crystal; space group; case; functional; calculated minimum direct band gap [eV]; expt.
H₂O; I4₁/amd, #141; -; HSE06@PBE; 7.812; H2O (ice, P63/mmc): optical gap = 7.4 eV (ultraviolet absorption edge)
In2AlAs3; Pm; -2.4% uniaxial strain along [100]; HSE06@PBE; 0.949; -
FeAs2; Pnnm; -; B3LYP; 1.811; -
Al₂PAs; Pmn2₁, #31; -; DFT (PBEsol); 1.260; -
Bi₂CdSb₂Te₇; P3m1, #156; keeping the PbBi₂Sb₂Te₇ lattice; rev-vdW-DF2; 0.198; -
NaScPBr; R3m; -; HSE06 hybrid DFT; 3.197; -
WSeTe; -; two-dimensional crystal; HSE06@PBE; 1.719; -
ZrSi3C4; P3m1; on the lattice of TiSi3C4; DFT (PBE); 1.153; -
AlAgSSe; Cc, #9; -; PBE0@PBE; 3.381; -
Pb3HfTi2O9; Cmmm; at 8 GPa; r2SCAN meta-GGA; 2.483; -
Ta₂O₅; Pmm2, #25; shear strain of +2.25% between the [001] and [100] directions; SCAN; 3.133; unstrained Ta2O5 (Amm2): band gap = 4.0 eV (powder, diffuse reflectance)
PbTiBa₂O₆; Amm2, #38; (001) biaxial strain, ε = -1.5%; LDA+U; 1.633; -